DFT results

We ran r²SCAN+rVV10 on the neutral In vacancy (VIn) (site 4 of 4) in In4Ga3As7 [P1, #1] (supercell of 28 atoms) and found that its computed widest band gap in the vicinity of the Fermi level is 0.266 eV and its computed energy of the lowest unoccupied state relative to the highest occupied state is 0.000 eV. We ran HSE06 on Te substituting for Mg in bridgmanite (MgSiO3) [Pnma] (1 in 8) and found that its computed widest band gap in the vicinity of the Fermi level is 3.097 eV and its computed energy of the lowest unoccupied state relative to the highest occupied state is 3.097 eV. Measurements on undoped MgSiO3 (enstatite, Pbca) find a band gap of 8.8 eV (300 K, normal-incidence specular reflectance). When CoOsF6 [R-3] is calculated with r²SCAN+rVV10 (remark: doubtful: the run may have ended in a false, metastable or unconverged electronic or spin state), the computed widest band gap in the vicinity of the Fermi level is 0.556 eV and the computed energy of the lowest unoccupied state relative to the highest occupied state is 0.000 eV. We ran DD-RSH-CAM on Ca4Bi6O13 [Amm2, #38] and found that its computed widest band gap in the vicinity of the Fermi level is 3.729 eV and its computed energy of the lowest unoccupied state relative to the highest occupied state is 3.729 eV. Experiment gives Ca4Bi6O13 (Amm2) a band gap of 2.82 eV (powder, diffuse reflectance). We ran WC on a substitutional Bi impurity at the Sn site (BiSn) in BaHgSnS4 [Ama2, #40] (site fraction 1/4) and found that its computed widest band gap in the vicinity of the Fermi level is 1.038 eV and its computed energy of the lowest unoccupied state relative to the highest occupied state is 0.017 eV. As measured, undoped BaHgSnS4 (Ama2) has a band gap of 2.77 eV (powder). When a substitutional N impurity at the C site (NC) (site 2 of 2) in Si7C4Ge3 [R3, #146] (25% N substitution) is calculated with HSE06, the computed widest band gap in the vicinity of the Fermi level is 1.022 eV and the computed energy of the lowest unoccupied state relative to the highest occupied state is 0.000 eV. We ran MS1 on Te substituting for Se (site 2 of 4) in Hf4ZrS6Se4 [P3m1] (1 in 12) and found that its computed widest band gap in the vicinity of the Fermi level is 0.461 eV and its computed energy of the lowest unoccupied state relative to the highest occupied state is 0.461 eV. We ran HSE06 on In8PAs6Sb [Pmm2, #25] and found that its computed widest band gap in the vicinity of the Fermi level is 0.343 eV and its computed energy of the lowest unoccupied state relative to the highest occupied state is 0.343 eV. We ran DD-PBE0 on ZrTeSe4 [P2/m, #10] and found that its computed widest band gap in the vicinity of the Fermi level is 0.958 eV and its computed energy of the lowest unoccupied state relative to the highest occupied state is 0.958 eV. We ran RS-DDH on Sn2OF5 [C2/m, #12] and found that its computed widest band gap in the vicinity of the Fermi level is 4.750 eV and its computed energy of the lowest unoccupied state relative to the highest occupied state is 4.750 eV. When CsGeBrI2 [P1, #1] is calculated with LDA, the computed widest band gap in the vicinity of the Fermi level is 0.413 eV and the computed energy of the lowest unoccupied state relative to the highest occupied state is 0.413 eV. When neutral H in an interstitial position (H_{i}) in Ba3Se2Po [P-3m1, #164] (supercell of 24 atoms) is calculated with DD-RSH-CAM (remark: doubtful: the run may have ended in a false, metastable or unconverged electronic or spin state), the computed widest band gap in the vicinity of the Fermi level is 0.656 eV, the computed energy of the lowest unoccupied state relative to the highest occupied state is 0.000 eV and the net magnetic moment of the simulation cell (spin only) is 0.500 Bohr magnetons. We ran PBEsol on a neutral Ga-on-In antisite in Sc2InGa2N5 [R-3m] (40-atom cell) and found that its computed widest band gap in the vicinity of the Fermi level is 0.909 eV and its computed energy of the lowest unoccupied state relative to the highest occupied state is 0.909 eV. We ran DD-RSH-CAM on a substitutional Rh impurity at the Sc site (RhSc) in delafossite ScCuO2 [R-3m, #166] (site fraction 1/7) and found that its computed widest band gap in the vicinity of the Fermi level is 4.442 eV and its computed energy of the lowest unoccupied state relative to the highest occupied state is 4.442 eV. Measurements on undoped ScCuO2 (3-layer polytype, R-3m) find an optical gap of 3.88 eV (powder, UV-vis absorption spectra). When a substitutional Ta impurity at the Lu site (Ta_{Lu}) in scheelite lutetium orthovanadate (site fraction 1/4) is calculated with PBEsol+U, the computed widest band gap in the vicinity of the Fermi level is 0.893 eV and the computed energy of the lowest unoccupied state relative to the highest occupied state is 0.131 eV. Experimentally, undoped LuVO4 (I41/amd) has a band gap of 3.8 eV (single crystal). When Hf substituting for Lu in BaLu2O4 [Fd-3m] (12.5% Hf) is calculated with SCAN+rVV10, the computed widest band gap in the vicinity of the Fermi level is 3.191 eV and the computed energy of the lowest unoccupied state relative to the highest occupied state is 0.000 eV. When a substitutional P impurity at the S site (PS) in Pb6S2Se3Te [C2/m, #12] (25% P substitution) is calculated with LDA, the computed widest band gap in the vicinity of the Fermi level is 0.363 eV and the computed energy of the lowest unoccupied state relative to the highest occupied state is 0.000 eV. We ran HSE06 on a neutral O vacancy (next to 1 Mg, 2 Sn and 1 Zn) in MgZn3Sn2O8 [C2/m] (28-atom cell) and found that its computed widest band gap in the vicinity of the Fermi level is 1.976 eV and its computed energy of the lowest unoccupied state relative to the highest occupied state is 1.976 eV. We ran AM05+U on a substitutional Te impurity at the Ge site (TeGe) in zirconium germanate (ZrGeO4) [I41/a, #88] (site fraction 1/4) and found that its computed widest band gap in the vicinity of the Fermi level is 2.542 eV and its computed energy of the lowest unoccupied state relative to the highest occupied state is 2.542 eV. When TlSbO3 [R-3, #148] is calculated with r²SCANh, the computed widest band gap in the vicinity of the Fermi level is 3.667 eV and the computed energy of the lowest unoccupied state relative to the highest occupied state is 3.667 eV. We ran TASK on a substitutional Bi impurity at the Te site (BiTe) (site 5 of 5) in Sb4STe5 [Pm, #6] (10% Bi substitution) and found that its computed widest band gap in the vicinity of the Fermi level is 0.462 eV and its computed energy of the lowest unoccupied state relative to the highest occupied state is 0.000 eV. When a substitutional As impurity at the Sb site (AsSb) (site 4 of 6) in In2GaAl3Sb6 [Pm, #6] (site fraction 1/24) is calculated with PBEsol, the computed widest band gap in the vicinity of the Fermi level is 0.399 eV and the computed energy of the lowest unoccupied state relative to the highest occupied state is 0.399 eV. We ran r²SCAN0 on In2Ga4PAs5 [Cm, #8] and found that its computed widest band gap in the vicinity of the Fermi level is 1.815 eV and its computed energy of the lowest unoccupied state relative to the highest occupied state is 1.815 eV. We ran HSE06 on YP5 [P21/m] and found that its computed widest band gap in the vicinity of the Fermi level is 0.694 eV and its computed energy of the lowest unoccupied state relative to the highest occupied state is 0.694 eV. When Sb substituting for Si in Cu2ZnSiS4 [Pmn21] (1 in 4) is calculated with HSE06, the computed widest band gap in the vicinity of the Fermi level is 1.062 eV, the computed energy of the lowest unoccupied state relative to the highest occupied state is 0.669 eV, the net magnetic moment of the simulation cell (spin only) is 1 Bohr magnetons and the maximum spin magnetic moment on a single atom is 0.160 Bohr magnetons. As measured, undoped Cu2ZnSiS4 (orthorhombic, wurtzite-derived, Pmn21) has a band gap of 2.94 eV. We ran HSE03 on Ba9Ge4O [C2/m, #12] and found that its computed widest band gap in the vicinity of the Fermi level is 0.324 eV and its computed energy of the lowest unoccupied state relative to the highest occupied state is 0.324 eV. When ScTl2BiSe4 [P2/m, #10] is calculated with HSE06, the computed widest band gap in the vicinity of the Fermi level is 0.838 eV and the computed energy of the lowest unoccupied state relative to the highest occupied state is 0.838 eV. When a substitutional Se impurity at the Te site (SeTe) (site 1 of 5) in Mg2Cd2ZnTe5 [Cm, #8] (site fraction 1/15) is calculated with DSH, the computed widest band gap in the vicinity of the Fermi level is 2.317 eV and the computed energy of the lowest unoccupied state relative to the highest occupied state is 2.317 eV. We ran HSE06 on a substitutional Al impurity at the Cd site (AlCd) (next to 4 Te) in Cd3Hg2STe4 [P1, #1] (site fraction 1/9) and found that its computed widest band gap in the vicinity of the Fermi level is 0.679 eV and its computed energy of the lowest unoccupied state relative to the highest occupied state is 0.000 eV. When a substitutional Pb impurity at the Ti site (PbTi) in Ti2Cl3I3 [Amm2, #38] (site fraction 1/8) is calculated with HSE06+D3(BJ) (remark: doubtful: the cells may differ in a second way, such as a distortion that only some of them made, so their differences needn't come from the stated change), the computed widest band gap in the vicinity of the Fermi level is 1.209 eV, the computed energy of the lowest unoccupied state relative to the highest occupied state is 1.209 eV, the net magnetic moment of the simulation cell (spin only) is 4 Bohr magnetons and the maximum spin magnetic moment on a single atom is 0.947 Bohr magnetons. We ran DD-RSH-CAM on Sn substituting for Se in SiSe2 [C2/m] (1 in 24) and found that its computed widest band gap in the vicinity of the Fermi level is 3.162 eV and its computed energy of the lowest unoccupied state relative to the highest occupied state is 3.162 eV. In experiments on undoped SiSe2 (phase not stated), the band gap is 2.4 eV. When a substitutional Ni impurity at the Li site (NiLi) in LiFeSiO4 [Pc, #7] (site fraction 1/4) is calculated with HSE06, the computed widest band gap in the vicinity of the Fermi level is 1.798 eV, the computed energy of the lowest unoccupied state relative to the highest occupied state is 1.798 eV, the net magnetic moment of the simulation cell (spin only) is 21 Bohr magnetons and the maximum spin magnetic moment on a single atom is 4.014 Bohr magnetons.